First-principles data

r²SCAN+U+rVV10 gives Cs3FeCl5 in Cmcm a mean atomic volume of 30.7 Å³/atom. r²SCAN+rVV10 gives CsPbSb in P-4m2 a mean atomic volume of 41.5 Å³/atom. r²SCAN+D4 predicts that RhIr2Te3Cl3 in Cmc2_1 has a mean atomic volume of 23.8 Å³/atom. When K2MnTe2 (Ibam) is measured, the volume is 36.25 Å³/atom (diffraction). r²SCAN+rVV10 predicts that K2MnTe2 in I-42d has a mean atomic volume of 34.5 Å³/atom.